Simulation summary

1. Fe3Zn5 (P4/mmm): DFT (r2SCAN) volume per atom 13.2 Å³ per atom
2. quadruple perovskite SrCu3Ru4O12: DFT (r2SCAN) volume per atom 10.3 Å³ per atom
3. CuMg3O4 (Pm-3m, #221): r2SCANh volume per atom 9.2 Å³ per atom
4. ilmenite NaBiO3 (R-3): hybrid DFT (HSE06) volume per atom 14.4 Å³ per atom; vs lab value: volume 14.30 Å³/atom (diffraction)
5. LuVO3 (Pnma): r2SCANh volume per atom 10.9 Å³ per atom
6. Hf2Pt3 (I4/mmm): DFT (r2SCAN) volume per atom 17.6 Å³ per atom
7. Cd2OS (I-42d, #122): DFT (r2SCAN) volume per atom 20.3 Å³ per atom
8. DyMoO4Br (P-1, #2): DFT (r2SCAN) volume per atom 17.6 Å³ per atom
9. Re2C (P63/mmc): DFT (r2SCAN) volume per atom 11.5 Å³ per atom
10. AgCr2Se4 (Fd-3m, #227): DFT (r2SCAN) volume per atom 21.7 Å³ per atom
11. Sc2SeS2 (Fddd, #70): DFT (r2SCAN) volume per atom 22.4 Å³ per atom
12. Sc4CoTe (Pnma): r2SCAN+rVV10 volume per atom 20.7 Å³ per atom